Computed values

Within WC, In$_2$Al$_2$P$_3$As (space group Cmm2) is found to have a theoretical width of the largest electronic gap close to E$_F$ of 1.149 eV and a theoretical energy of the lowest unoccupied state relative to the highest occupied state of 1.149 eV.
Cu4Zn2Sn2TeS5Se2 (space group P1) (middle pair) was studied in HISS, where its theoretical width of the largest electronic gap close to E$_F$ equals 1.483 eV and its theoretical energy of the lowest unoccupied state relative to the highest occupied state equals 1.483 eV.
Within r²SCAN, C substituting for O (site 1 of 2) in ScAlO3 perovskite (space group Pnma) (4.17% C) (remark: doubtful) is found to have a theoretical width of the largest electronic gap close to E$_F$ of 1.744 eV.
A neutral Te self-interstitial in MgCd$_4$Zn$_2$Te$_7$ (space group Imm2) (calculated in a cell of 28 atoms) was studied in HSE, where its theoretical width of the largest electronic gap close to E$_F$ equals 1.169 eV and its theoretical energy of the lowest unoccupied state relative to the highest occupied state equals 1.169 eV.
A Re-on-vanadium substitution in zircon scandium orthovanadate (site fraction 1/8) was studied in HSE03, where its theoretical width of the largest electronic gap close to E$_F$ equals 2.574 eV, its theoretical energy of the lowest unoccupied state relative to the highest occupied state equals 1.367 eV, its total spin magnetic moment of the cell equals 2 μB and its highest spin magnetic moment among all atomic sites equals 0.885 μB. Measurements on undoped ScVO4 (I41/amd) find an optical gap of 3.49 eV (77 K, lowest band of the luminescence excitation spectrum).
In$_2$AlAsSb$_2$ (space group Pm) was studied in PBE0-1/3, where its theoretical width of the largest electronic gap close to E$_F$ equals 1.649 eV and its theoretical energy of the lowest unoccupied state relative to the highest occupied state equals 1.649 eV.
Se substituting for Te (next to 1 Be and 3 Zn) in BeZnTe2 (space group Pmn21) (1 in 16) was studied in LDA, where its theoretical width of the largest electronic gap close to E$_F$ equals 1.825 eV and its theoretical energy of the lowest unoccupied state relative to the highest occupied state equals 1.825 eV.
Within HSE, a Zn-on-Cd substitution in CdInSbSe (space group R3m) (site fraction 1/7) is found to have a theoretical width of the largest electronic gap close to E$_F$ of 0.377 eV and a theoretical energy of the lowest unoccupied state relative to the highest occupied state of 0.377 eV.
Within HISS, a neutral H interstitial in Y2MnNiO6 (space group C2/m) (40-atom cell) is found to have a theoretical width of the largest electronic gap close to E$_F$ of 3.286 eV, a theoretical energy of the lowest unoccupied state relative to the highest occupied state of 3.286 eV, a total spin magnetic moment of the cell of 21 μB and a highest spin magnetic moment among all atomic sites of 2.867 μB. In the lab, Y2MnNiO6 (P21/c) shows an optical gap of 1.68 eV (assuming direct allowed transitions, at an unstated temperature, from a Tauc plot of absorption, on a polycrystal with some impurity phases).
Within GW (G0W0 from r2SCAN), As substituting for O (2-fold site) in ZnMoO4 (space group P2/c) (1 in 16) is found to have a theoretical width of the largest electronic gap close to E$_F$ of 1.803 eV and a theoretical energy of the lowest unoccupied state relative to the highest occupied state of 1.803 eV. In experiments on undoped ZnMoO4 (P2/c), the band gap is 3.17 eV (powder, diffuse reflectance).
Within HISS, CsZn2BO3Cl2 (space group R32, No. 155) is found to have a theoretical width of the largest electronic gap close to E$_F$ of 6.495 eV and a theoretical energy of the lowest unoccupied state relative to the highest occupied state of 6.495 eV.
Within HSE, a neutral Ca-on-Zn antisite in Ca$_2$ZnO$_3$ (space group Immm) (calculated in a cell of 30 atoms) is found to have a theoretical width of the largest electronic gap close to E$_F$ of 4.723 eV and a theoretical energy of the lowest unoccupied state relative to the highest occupied state of 4.723 eV.
Within SCAN+rVV10, a Ge-on-Al substitution in AlSBr (space group C2/m) (site fraction 1/12) is found to have a theoretical width of the largest electronic gap close to E$_F$ of 1.590 eV and a theoretical energy of the lowest unoccupied state relative to the highest occupied state of 0.463 eV.
CaLa2ZrO6 (space group R3) was studied in HSE, where its theoretical width of the largest electronic gap close to E$_F$ equals 6.033 eV and its theoretical energy of the lowest unoccupied state relative to the highest occupied state equals 6.033 eV.
Within PBEsol0, a neutral Zr-on-Sn antisite in Ba$_2$ZrSnO$_6$ (space group Fm$\bar{3}$m) (calculated in a cell of 40 atoms) is found to have a theoretical width of the largest electronic gap close to E$_F$ of 6.162 eV and a theoretical energy of the lowest unoccupied state relative to the highest occupied state of 6.162 eV. When undoped BaZr0.5Sn0.5O3 (alloy, Pm-3m) is measured, the band gap is 4.2 eV (UV-vis diffuse reflectance at room temperature).
Ti substituting for Lu in zircon-type LuVO4 (space group I41/amd) (1 in 6) was studied in GGA-PBEsol, where its theoretical width of the largest electronic gap close to E$_F$ equals 2.438 eV and its theoretical energy of the lowest unoccupied state relative to the highest occupied state equals 0.083 eV. When undoped LuVO4 (I41/amd) is measured, the band gap is 3.8 eV (single crystal).
Cl substituting for Se in a sheet of TeSe2 (1 in 24) was studied in HSE, where its theoretical width of the largest electronic gap close to E$_F$ equals 1.115 eV, its theoretical energy of the lowest unoccupied state relative to the highest occupied state equals 1.006 eV, its total spin magnetic moment of the cell equals 1 μB and its highest spin magnetic moment among all atomic sites equals 0.479 μB.
Within HSE, a N-on-O substitution (next to 2 Al, 1 Mg and 1 Zn) in MgZnAl$_4$O$_8$ (space group R3m) (site fraction 1/16) (remark: doubtful) is found to have a theoretical width of the largest electronic gap close to E$_F$ of 2.134 eV.
A neutral vacancy on the Se sublattice (site 6 of 7) in InGa$_7$TeSe$_7$ (space group P3m1) (calculated in a cell of 48 atoms) was studied in HISS, where its theoretical width of the largest electronic gap close to E$_F$ equals 0.726 eV and its theoretical energy of the lowest unoccupied state relative to the highest occupied state equals 0.726 eV.
Within HSE, a Cd-on-Gd substitution in M-gadolinium orthotantalate (site fraction 1/4) is found to have a theoretical width of the largest electronic gap close to E$_F$ of 4.950 eV, a theoretical energy of the lowest unoccupied state relative to the highest occupied state of 0.219 eV, a total spin magnetic moment of the cell of 20 μB and a highest spin magnetic moment among all atomic sites of 6.935 μB.
Within r²SCAN, Al4B3As7 (space group Imm2) is found to have a theoretical width of the largest electronic gap close to E$_F$ of 1.007 eV and a theoretical energy of the lowest unoccupied state relative to the highest occupied state of 1.007 eV.
karrooite (MgTi2O5) (space group Cmcm) was studied in DD-RSH-CAM, where its theoretical width of the largest electronic gap close to E$_F$ equals 6.030 eV and its theoretical energy of the lowest unoccupied state relative to the highest occupied state equals 6.030 eV. As measured, it has a band gap of 3.6 eV (298 K).
Within HSE, an As-on-S substitution in Rb$_2$NiS$_2$ (space group Immm) (12.5% As doping) is found to have a theoretical width of the largest electronic gap close to E$_F$ of 1.496 eV, a theoretical energy of the lowest unoccupied state relative to the highest occupied state of 1.496 eV, a total spin magnetic moment of the cell of 1 μB and a highest spin magnetic moment among all atomic sites of 1.131 μB.
A Si-on-Ga substitution (next to 4 Sb) in Ga$_5$PSb$_4$ (space group I$\bar{4}$) (site fraction 1/20) was studied in r²SCAN, where its theoretical width of the largest electronic gap close to E$_F$ equals 0.618 eV and its theoretical energy of the lowest unoccupied state relative to the highest occupied state equals 0.000 eV.
A two-dimensional structure of As$_2$S$_2$Se was studied in HISS, where its theoretical width of the largest electronic gap close to E$_F$ equals 3.448 eV and its theoretical energy of the lowest unoccupied state relative to the highest occupied state equals 3.448 eV.
A neutral Sb vacancy in FrNa2SbS4 (space group I-42m) (32-atom cell) was studied in HSE, where its theoretical width of the largest electronic gap close to E$_F$ equals 1.268 eV, its theoretical energy of the lowest unoccupied state relative to the highest occupied state equals 0.000 eV, its total spin magnetic moment of the cell equals 1 μB and its highest spin magnetic moment among all atomic sites equals 0.142 μB.
A P-on-Sb substitution (next to 4 Ga) in InGa$_4$As$_2$Sb$_3$ (space group Cm) (site fraction 1/9) was studied in r2SCAN0, where its theoretical width of the largest electronic gap close to E$_F$ equals 1.375 eV and its theoretical energy of the lowest unoccupied state relative to the highest occupied state equals 1.375 eV.
A Sr-on-Ca substitution in cubic pyrochlore calcium pyroniobate (site fraction 1/8) was studied in r²SCAN, where its theoretical width of the largest electronic gap close to E$_F$ equals 1.822 eV and its theoretical energy of the lowest unoccupied state relative to the highest occupied state equals 1.822 eV. Experimentally, undoped Ca2Nb2O7 (phase not stated) has a band gap of 4.3 eV (powder).
Zn$_2$SSe (space group P1) was studied in B3LYP, where its theoretical width of the largest electronic gap close to E$_F$ equals 2.746 eV and its theoretical energy of the lowest unoccupied state relative to the highest occupied state equals 2.746 eV.
Within HSE, a neutral vacancy on the Al sublattice (next to 2 As and 2 P) in Al$_4$PAs$_2$Sb (space group Amm2) (calculated in a cell of 32 atoms) is found to have a theoretical width of the largest electronic gap close to E$_F$ of 1.327 eV and a theoretical energy of the lowest unoccupied state relative to the highest occupied state of 0.000 eV.
Within DD-r2SCANH, an Au-on-Si substitution in orthorhombic magnesium silicon nitride (space group Pna2$_1$) (25% Au doping) (remark: doubtful: the cells may differ in a second way, such as a distortion that only some of them made, so their differences needn't come from the stated change) is found to have a theoretical width of the largest electronic gap close to E$_F$ of 2.557 eV, a theoretical energy of the lowest unoccupied state relative to the highest occupied state of 0.000 eV, a total spin magnetic moment of the cell of 0.111 μB and a highest spin magnetic moment among all atomic sites of 0.038 μB. As measured, undoped MgSiN2 (Pna21) has a band gap of 5.6 eV (X-ray emission and absorption).
Pb$_4$SeTe$_3$ (space group Pm) was studied in GW (G0W0 from r2SCAN), where its theoretical width of the largest electronic gap close to E$_F$ equals 0.588 eV and its theoretical energy of the lowest unoccupied state relative to the highest occupied state equals 0.588 eV.